rhombohedral MgPtO2 in No. 166 by PBEsol (remark: doubtful: it includes the strain energy of another functional's geometry) → ΔE_f -1.49 eV/atom
rhombohedral LuAl2GaO6 in No. 146 by PBEsol → ΔE_f -2.88 eV/atom
orthorhombic Mg5Hg2SeTe6 in No. 44 by r2SCAN → ΔE_f -0.85 eV/atom
orthorhombic WFe2B3 in No. 38 by SevenNet-l3i5 (machine-learned potential) → ΔE_f -0.38 eV/atom
hexagonal Mg2PrFeIn2 in No. 189 by PBE → ΔE_f -0.12 eV/atom
Ga2Al2NP3 in Pm by PBE → ΔE_f -0.52 eV/atom
Pd3Fe in I4/mmm by PBEsol (remark: doubtful: it includes the strain energy of another functional's geometry) → ΔE_f -0.07 eV/atom; vs experiment: Pd3Fe (Pm-3m): formation enthalpy -63.99 kJ/mol (high-temperature direct synthesis calorimetry)
rhombohedral La5ScO9 in No. 146 by rSCAN (remark: doubtful: it includes the strain energy of another functional's geometry) → ΔE_f -3.73 eV/atom
rhombohedral Sb3AsS3 in No. 160 by PBE (remark: doubtful: it includes the strain energy of another functional's geometry) → ΔE_f -0.07 eV/atom
hexagonal AlB7Sb8 in No. 187 by rev-vdW-DF2 (remark: doubtful: it includes the strain energy of another functional's geometry) → ΔE_f 0.93 eV/atom
TaNbRu6 in P4/mmm by PBE (remark: doubtful: it includes the strain energy of another functional's geometry) → ΔE_f -0.10 eV/atom
rhombohedral Sn2CGe in No. 160 by revPBE → ΔE_f 0.64 eV/atom
hexagonal CoFe in No. 187 by PBEsol → ΔE_f 0.12 eV/atom
orthorhombic NaLiTa2O6 in No. 38 by PBE → ΔE_f -2.64 eV/atom
tetragonal SrMg2Pb in No. 123 by r2SCAN → ΔE_f -0.11 eV/atom
monoclinic Au3CuSn4 in No. 10 by PET-MAD-S 1.6 (machine-learned potential) → ΔE_f -0.08 eV/atom